Simulation summary

C4H6N2Se3 in P2_1/c, monoclinic by HSE06+D3 => volume per atom 13.9 Å3/atom
CdCu2GeTe4 in Ama2, orthorhombic by SevenNet-l3i5 (machine-learned potential) => volume per atom 29.5 Å3/atom
BiSc2SbTe6 in Cm, monoclinic by PET-OMat-S+D3(BJ) (machine-learned potential) (remark: without LO-TO splitting) => maximum zone-center phonon frequency (no LO-TO splitting) 234 cm-1
Ir8Mo in I4/mmm, tetragonal by SevenNet-0 (machine-learned potential) => volume per atom 14.7 Å3/atom
ZnHgCd4S6 in P3m1, trigonal, on the lattice of Cd4HgZnSe6 by DFT-PBEsol => mean distance to the closest neighbouring atom 2.577 Å, ⟨d⟩ from the S site to its 4 NNs 2.606 Å
BiTh in R-3m, rhombohedral, +1% uniaxial strain along [0001] by DFT-PBEsol => volume per atom 29.9 Å3/atom
C10H8Cl2CuI2N2 in P-1, triclinic by optB88-vdW => magnetization M 0.04 Bohr magnetons per atom
SnSc2MgN4 in Pmm2, orthorhombic by WC => CBM effective mass 0.16 m0
CrNb3C3 in R3m, rhombohedral by MACE-MPA-0 (machine-learned potential) => volume per atom 11.6 Å3/atom
ordered Hf0.75Zr0.25O2 in R-3m, rhombohedral, at 10 GPa by DFT-r2SCAN => direction-averaged hole mass m_h (harmonic mean) 0.707 m0
Sn2Fe in Fddd, orthorhombic by BLYP (remark: doubtful: it includes the strain energy of another functional's geometry) => ΔH_f 0.29 eV atom⁻¹
SnCu2SeTe2 in Cmc2_1, orthorhombic by BEEF-vdW => electronic DOS in a window of about ±0.4 eV centered on the Fermi energy 0.308 states/eV per atom
Sc2SbO2 in I4/mmm, tetragonal by MACE-MPA-0 (machine-learned potential) => ΔH_f -2.67 eV atom⁻¹
GaCuBeSe3 in Cm, monoclinic, Cm order with 57% unlike pairs by TM (remark: doubtful: it includes the strain energy of another functional's geometry) => ΔH_f -0.47 eV atom⁻¹
C4H10F4SiS2 in P2_1/c, monoclinic by rVV10 => ΔH_f -0.91 eV atom⁻¹
In2Ta2C in R-3m, rhombohedral by DFT-HSE06 => electronic DOS in a window of about ±0.2 eV centered on the Fermi energy 0.288 states/eV per atom
ordered Hf0.5Ti0.5O2 in P-42_1m, tetragonal, +0.8% biaxial strain in the (001) plane by DFT-PBEsol => strain component in the direction normal to (001) -0.480 %
HfSiO4 in Cmmm, orthorhombic by DFT-HSE06 => calculated band gap 3.57 eV [observed: HfSiO4 (amorphous): band gap 6.0 eV]
SnRuLa3 in Pm-3m, cubic by vdW-DF-cx => ΔH_f -0.41 eV atom⁻¹
V2PdSe6 in C2/m, monoclinic by r2SCAN+D3(BJ) => volume per atom 19.8 Å3/atom
V2WC in Cmcm, orthorhombic by r2SCAN+rVV10 => electronic DOS in a window of about ±0.2 eV centered on the Fermi energy 0.451 states/eV per atom
LiSrP in P6_3/mmc, hexagonal by optPBE-vdW => G_H 37.80 GPa, E_Hill 88.93 GPa, c11 104.8 GPa, c12 19.97 GPa, c13 23.48 GPa
GeC2O4 in C2/c, monoclinic by r2SCAN+rVV10 => volume per atom 12.6 Å3/atom
SiO2 in Ama2, orthorhombic, at 12 GPa by MACE-MPA-0 (machine-learned potential) => volume per atom 12.0 Å3/atom [observed: SiO2 (P3121) at ambient pressure: volume 12.62 Å³/atom (diffraction)]